| crystal | symmetry | case | experiment | theory | remark | result |
|---|---|---|---|---|---|---|
| Zr2NiGeSi | C2/m | +2.4% biaxial strain in the (001) plane, other dimensions held | - | r²SCAN+rVV10 | - | density of states within about 0.2 eV of the Fermi level 0.538 states/eV per atom |
| orthorhombic TiVO4 | #26 | - | - | HSE06 | - | net magnetic moment 0.2 μB per atom |
| Pb3Zn3S2Se4 | Cm | - | - | HSE06 | - | mean distance from the Pb site to its 4 nearest neighbours 2.897 Å |
| rhombohedral C3H12GaN | #160 | - | volume = 9.78 Å³/atom (150 K, diffraction) | vdW-DF3-opt1 | - | volume 9 Å³ per atom |
| Cs2ReF6 | P-3m1 | -0.75% biaxial strain in the (0001) plane | - | CHGNet 0.3.0 (machine-learned potential) | - | volume 20 Å³ per atom |
| monoclinic Na4NiPtSe4 | #8 | - | - | GW (G0W0@r²SCAN) | - | calculated smallest direct gap 1.773 eV |
| cubic TiS2 | #227 | - | TiS2 (C2/m): volume = 39.12 Å³/atom (diffraction) | MACE-MPA-0 (machine-learned potential) | - | volume 20 Å³ per atom |
| orthorhombic TaRu4Al3 | #65 | - | - | r2SCAN | - | calculated band gap 0.0 eV |
| orthorhombic Hf3TiIr6 | #38 | - | - | PBEsol | - | volume 16 Å³ per atom |
| Sc2VPO8 | Amm2 | - | - | PBEsol | doubtful | hole mass (harmonic mean over directions) 1.730 m_e |
| monoclinic MnHgF2 | #12 | under biaxial strain of +3% in the (001) plane | - | PBEsol | - | largest spin moment on one atom 4.441 μB; mean in-plane stress, positive in tension 2.615 GPa |
| tetragonal Ta5V4Co | #123 | - | - | PET-OMat-S (machine-learned potential) | - | shear modulus (Hill average) 38.50 GPa; Young's modulus (Hill average) 107.8 GPa; elastic constant C11 242.5 GPa; elastic constant C12 160.7 GPa; elastic constant C13 143.7 GPa; elastic constant C33 249.7 GPa |